| compound | space group | system | theory | volume [Å³ per atom] | experiment |
|---|---|---|---|---|---|
| SrAg₂Si₂ | I4/mmm, #139 | ε_biax = +2% in the (001) plane | revPBE | 22 | unstrained SrAg2Si2 (I4/mmm): volume 20.11 Å³/atom (diffraction) |
| FeCo₂Pd | C2/m, #12 | - | GGA-PBEsol | 12 | - |
| CoNi₂B₃ | Cmcm, #63 | - | MACE-MPA-0 (machine-learned potential) | 8 | - |
| Au₂Bi | P6₃/mmc, #194 | P = 1.5 GPa | PBE+D3 | 21 | Au2Bi (Fd-3m) at ambient pressure: volume 20.87 Å³/atom (diffraction) |
| NiSn₃P₄ | I-42m, #121 | - | MACE-MPA-0 (machine-learned potential) | 23 | - |
| GeSi3O8 | Immm | +0.75% biaxial strain in the (001) plane | PET-MAD-S 1.6 (machine-learned potential) | 8 | - |
| Li2GeWO6 | R-3 | +2.4% biaxial strain in the (10-10) plane | GGA-PBE | 10 | - |
| Y2CdO4 | I4/mmm | at 4 GPa | MACE-MPA-0 (machine-learned potential) | 14 | - |
| Fe₆PtAu | P4/mmm, #123 | +0.75% [110] uniaxial strain | GGA-PBEsol | 13 | - |
| Ti2PtNiSn2 | R3m | - | GGA-PBEsol | 18 | - |
| Hf3ZrO8 | I-42m | +1% uniaxial strain along [001] | PET-MAD-S 1.6 (machine-learned potential) | 11 | - |
| Mg₂LuLaFe₂ | Pnma, #62 | - | GGA-PBE | 21 | - |